First-principles data

We ran PBEsol on TaSbO5 (space group I4mm) (at 2 GPa) and found that its atomic volume is 18.3 Å3/atom. We ran PBE+D3(BJ) on AlBN2 (space group Amm2) and found that its maximum distance from B to its first-shell neighbors is 1.584 Å. We ran PET-OMAD-S (machine-learned potential) on rocksalt LiH ((001) in-plane biaxial strain of +1%) and found that its strain-induced change in total energy is 0.478 meV/atom and its mean biaxial stress (tension positive) is 1.016 GPa. We ran PBE+U on Ni2Nd2O5 (space group Pbam) and found that its atomic volume is 12.5 Å3/atom. When AlYLa2O6 (space group P3m1) is calculated with PBE (remark: doubtful), the harmonic mean of the directional hole effective masses is 4.956 m0. We ran PBE on SrSi2 (space group P-3m1) and found that its lowest zone-center optical phonon frequency (negative if imaginary) is 146.8 cm-1. We ran PBE on WN (space group P6_3/mmc) ((0001) in-plane biaxial strain of -3%) and found that its electronic DOS in a window of about ±0.2 eV centered on the Fermi energy is 0.341 states/eV per atom, its strain-induced change in total energy is 50.44 meV/atom and its mean biaxial stress (tension positive) is -26.83 GPa. We ran PBEsol on Na2MgSn (space group P63/mmc) (-3% biaxial strain in the (0001) plane) and found that its out-of-plane strain ε⊥ for the (0001) orientation is 1.065 %. When WVNbS8 (space group Cm) is calculated with LDA, the atomic volume is 24.9 Å3/atom. When Tb2BiO2 (space group I4/mmm) (+3% biaxial strain in the (100) plane, other dimensions held) is calculated with PET-OMat-S (machine-learned potential), the strain-induced change in total energy is 16.29 meV/atom and the mean biaxial stress (tension positive) is 3.991 GPa. We ran r2SCAN on Hf5Sr (space group P2/m) and found that its electronic DOS in a window of about ±0.2 eV centered on the Fermi energy is 1.145 states/eV per atom. When NiO (space group P42/mmc) is calculated with r2SCAN (remark: without LO-TO splitting), the highest Γ-point phonon frequency is 705 cm-1. In the lab, NiO (R-3m) shows a highest zone-centre phonon of 398.6 cm⁻¹ (295 K, infrared reflectivity).